Relaxed structures from a DFT study of Fe on Si's site in GeSi (F-43m)

They can include metastable forms and reference structures, such as a clean host or a free molecule. Learned potentials proposed many of the starting structures, and made any amorphous part.

A periodic cell (FeGe27Si26, charge -1, net moment 1 μB), relaxed in DD-RSH-CAM:
54
Lattice="-8.3202 0 8.3202 0 8.3202 8.3202 -8.3202 8.3202 0" pbc="T T T"
Ge -5.546 2.784 2.771
Ge -0.01 2.775 2.777
Ge -8.307 5.588 2.774
Si -4.15 4.169 4.165
Si -6.88 6.962 4.154
Si -9.697 9.687 4.157
Ge -11.09 5.545 5.547
Ge -5.561 5.542 5.545
Ge -8.304 8.302 5.55
Ge -11.089 11.076 5.547
Si -6.924 4.147 6.93
Si -9.694 6.928 6.945
Si -4.15 6.922 6.925
Si -12.481 9.689 6.938
Si -6.93 9.714 6.937
Si -9.708 12.487 6.929
Ge -5.545 2.775 8.302
Ge -8.312 5.522 8.325
Ge -13.865 5.589 8.329
Ge -11.089 8.304 8.334
Ge -5.539 8.309 8.314
Ge -8.313 11.103 8.324
Ge -11.086 13.866 8.337
Si -9.703 4.145 9.711
Si -6.93 6.93 9.706
Fe -15.256 9.695 9.701
Si -9.7 9.715 9.707
Si -4.162 9.713 9.706
Si -12.483 12.459 9.701
Si -6.93 12.512 9.707
Si -9.689 15.287 9.677
Si -12.488 6.965 9.755
Ge -11.093 5.544 11.074
Ge -8.323 8.308 11.097
Ge -13.847 8.375 11.119
Ge -11.089 11.086 11.106
Ge -13.869 13.841 11.088
Ge -11.095 16.629 11.086
Si -9.712 6.923 12.487
Si -12.464 9.686 12.493
Si -6.931 9.713 12.474
Si -15.256 12.461 12.478
Si -9.692 12.499 12.465
Si -12.488 15.246 12.469
Ge -11.094 8.322 13.863
Ge -13.851 11.086 13.87
Ge -8.328 11.089 13.86
Ge -16.621 13.864 13.87
Ge -13.871 16.628 13.861
Si -9.728 9.697 15.228
Si -12.492 12.499 15.266
Si -15.282 15.284 15.263
Ge -8.349 8.381 16.6
Ge -11.096 11.089 16.629

A periodic cell (FeGe27Si26, charge -1, net moment 3 μB), relaxed in DD-RSH-CAM:
54
Lattice="-8.3202 0 8.3202 0 8.3202 8.3202 -8.3202 8.3202 0" pbc="T T T"
Ge -0.046 2.837 2.825
Ge -8.321 5.554 2.779
Ge -5.556 8.312 2.76
Si -4.161 4.174 4.155
Si -6.905 6.937 4.152
Si -9.71 9.705 4.166
Ge -2.771 2.779 5.546
Ge -5.552 5.556 5.538
Ge -8.311 8.303 5.539
Ge -8.323 2.757 5.565
Si -6.919 4.176 6.915
Si -9.703 6.928 6.933
Si -4.153 6.939 6.925
Si -12.471 9.704 6.927
Si -6.931 9.71 6.926
Si -9.701 12.493 6.935
Ge -5.491 2.837 8.272
Ge -8.314 5.535 8.321
Ge -13.859 5.553 8.315
Ge -2.766 5.556 8.323
Ge -11.096 8.304 8.326
Ge -5.542 8.317 8.317
Ge -8.315 11.091 8.321
Ge -8.313 16.624 8.324
Si -9.722 4.177 9.715
Si -12.484 6.937 9.73
Si -6.929 6.936 9.707
Si -9.709 9.71 9.707
Si -4.152 9.71 9.707
Fe -15.259 9.793 9.698
Si -12.459 12.499 9.701
Si -6.931 12.496 9.706
Si -9.701 15.252 9.684
Ge -11.098 5.557 11.085
Ge -8.319 8.316 11.096
Ge -11.106 11.078 11.102
Ge -5.547 11.092 11.091
Ge -13.865 13.858 11.095
Ge -11.084 16.624 11.087
Si -9.713 6.94 12.485
Si -12.487 9.662 12.47
Si -6.929 9.71 12.486
Si -15.259 12.497 12.499
Si -9.697 12.467 12.476
Si -12.474 15.249 12.483
Ge -13.856 11.078 13.85
Ge -8.313 5.556 13.87
Ge -11.093 8.333 13.865
Ge -11.089 13.845 13.868
Ge -13.87 16.623 13.874
Si -9.697 9.662 15.259
Si -12.481 12.467 15.259
Si -15.275 15.252 15.257
Ge -11.073 11.077 16.633

A periodic cell (FeGe27Si26, charge -2, atomic moments summing to 3.3 μB), relaxed in r2SCAN with forces of up to 0.12 eV/Å left:
54
Lattice="-8.3202 0 8.3202 0 8.3202 8.3202 -8.3202 8.3202 0" pbc="T T T"
Ge -5.544 2.775 2.772
Ge -8.323 5.557 2.781
Ge -11.075 8.308 2.771
Ge -8.314 11.075 2.763
Si -6.893 6.958 4.132
Si -9.697 9.734 4.149
Si -4.158 4.179 4.162
Ge -5.576 5.56 5.534
Ge -8.316 8.311 5.526
Ge -11.091 11.077 5.545
Ge -8.306 2.761 5.584
Ge -13.863 8.311 5.564
Si -9.694 6.927 6.939
Si -4.149 6.937 6.92
Si -12.484 9.734 6.944
Si -6.934 9.709 6.922
Si -9.706 12.499 6.93
Si -6.885 4.155 6.951
Ge -11.06 2.764 8.326
Ge -8.312 5.516 8.329
Ge -13.857 5.556 8.313
Ge -11.106 8.308 8.321
Ge -5.542 8.318 8.317
Ge -13.868 11.072 8.331
Ge -8.319 11.095 8.318
Ge -11.078 13.883 8.346
Ge -16.572 8.348 8.379
Si -6.93 6.929 9.708
Si -12.508 6.961 9.743
Si -9.713 9.709 9.705
Si -4.148 9.709 9.709
Fe -15.26 9.789 9.7
Si -12.485 12.478 9.662
Si -6.932 12.496 9.705
Si -9.677 15.276 9.671
Si -9.697 4.159 9.754
Ge -13.935 8.361 11.026
Ge -11.11 5.565 11.063
Ge -8.32 8.318 11.096
Ge -11.119 11.085 11.089
Ge -13.866 13.839 11.086
Si -12.516 9.656 12.441
Si -9.717 6.937 12.489
Si -6.927 9.709 12.49
Si -15.294 12.476 12.464
Si -9.695 12.456 12.481
Si -12.481 15.246 12.477
Ge -13.872 11.084 13.832
Ge -11.093 8.362 13.865
Ge -11.086 13.848 13.868
Ge -16.609 13.878 13.874
Si -9.667 9.655 15.292
Si -12.481 12.458 15.255
Si -15.284 15.273 15.274
